First-principles data

| Formula | Symmetry | System | Theory | Remark | Result | lab value |
|---|---|---|---|---|---|---|
| cubic AgBiO3 (silver bismuthate) | Im-3, no. 204 | - | r2SCAN meta-GGA | - | net magnetization 0.00 μB per atom | - |
| orthorhombic Ir8 K24 O33 | Fmm2, no. 42 | - | r2SCAN meta-GGA | the magnetic order is undecided | net magnetization 0.06 μB per atom | - |
| orthorhombic Rb2 Se4 Zn3 | Ibam, no. 72 | (010)-oriented surface | r2SCAN meta-GGA | - | γ_surf 0.32 J m-2 | - |
| α-manganese bismuth | - | - | r2SCAN meta-GGA | - | E_form -0.04 eV atom⁻¹ | formation enthalpy -4.7 kcal/mol (298 K) |
| orthorhombic Nb2 O8 Rb1 Ta1 | Cmc2_1, no. 36 | - | HSE06 hybrid DFT | - | calculated E_gap 4.29 eV | - |
| FeTiO3 | P-1 | - | r²SCAN+U | - | OER overpotential 1.24 V; ΔG_O* − ΔG_OH* 2.47 eV; OH adsorption free energy 0.23 eV; absolute deviation of the OH* → O* reaction free energy from 1.6 eV 0.87 eV | - |
| tetragonal La2 O32 Sr29 | I4/mmm, no. 139 | - | r2SCAN meta-GGA | - | E_form -3.01 eV atom⁻¹ | - |
| trippkeite copper(II) metaarsenite | - | - | r²SCAN+U+rVV10 | - | max. atomic moment 0.72 μ_B; Js 0.12 T; energy change from FM to the most stable non-FM ordering 1 meV per magnetic atom | net moment 0.15 μB/atom (at 1.85 K, by SQUID magnetometry, on randomly oriented crystals) |
| monoclinic Cs3 S8 Tl1 W2 | Pc, no. 7 | (010)-oriented surface, against: water | HSE06, as a correction to r²SCAN+rVV10 | - | ionization energy I from DFT-HSE06 6.11 eV; electron affinity χ calculated with HSE06 3.22 eV | - |
| orthorhombic Nb1 Si1 | Pnma, no. 62 | - | r2SCAN meta-GGA | - | volume 15.4 Å^3/atom | - |
| cubic Co6 Ge1 Sc12 | Im-3, no. 204 | - | r2SCAN meta-GGA | - | modulus of elasticity in shear 43 GPa; Young's modulus 109 GPa | - |
| hexagonal B4 Hf3 Pb1 | P-6m2, no. 187 | (0001)-oriented surface | r2SCAN meta-GGA | - | γ_surf 1.44 J m-2 | - |
| hexagonal C2 Ta1 Zr1 | P6_3/mmc, no. 194 | (10-10)-oriented surface | r2SCAN meta-GGA | - | work function φ 3.76 eV | - |
| orthorhombic Ag6 Al2 Mg1 | Immm, no. 71 | (013)-oriented surface | r2SCAN meta-GGA | - | γ_surf 0.99 J m-2 | - |
| monoclinic Ca1 Mg1 O8 W2 | P2_1/c, no. 14 | - | an estimate of Ce³⁺'s light (PBEsol ΔSCF and a learned potential's force constants) | - | estimated Ce³⁺ Stokes shift 0.51 eV; estimated PL linewidth of each Ce(III) doublet component at T = 300 K 294 meV | - |
| CaLu2HfSe6 | C2/m | neutral Se vacancy | r2SCAN meta-GGA | - | vacancy-induced change in total magnetic moment 0.00 μ_B | - |
| trigonal Pb1 Sb2 Sn1 Te2 | P3m1, no. 156 | - | HSE06 hybrid DFT | without spin-orbit coupling | calculated E_gap 0.32 eV | - |
| trigonal N1 O1 Ti6 | P-31c, no. 163 | (10-11)-oriented surface | r2SCAN meta-GGA | - | work function φ 3.22 eV | - |
| trigonal Al1 H3 N1 O4 P1 | P3, no. 143 | - | r²SCAN+D4 | - | exfoliation energy 114.6 meV/Å² | - |
| tetragonal Ge1 Mg2 Te4 | I-4, no. 82 | - | derived from HSE06, and from the study of doping limits (r²SCAN+rVV10, against HSE06's band edges) | - | separation of the n-type and p-type Fermi-level pinning energies 1.11 eV | - |
| orthorhombic P1 S4 Sc5 | Immm, no. 71 | - | r2SCAN meta-GGA | - | compression modulus 105 GPa | - |
| tetragonal ZrAs2 (zirconium diarsenide) | P4/nmm, no. 129 | - | r2SCAN meta-GGA | - | E_form -0.93 eV atom⁻¹ | - |
| rhombohedral O12 Sc5 Tl3 | R3, no. 146 | - | r2SCAN meta-GGA | - | ρ_calc 6.59 g/cc; ΔE vs. competing phases 43 meV per atom; cohesive energy 5.67 eV atom⁻¹ | - |
| monoclinic Li1 O6 Rh1 Si2 | C2/c, no. 15 | - | r2SCAN meta-GGA | - | compression modulus 133 GPa | - |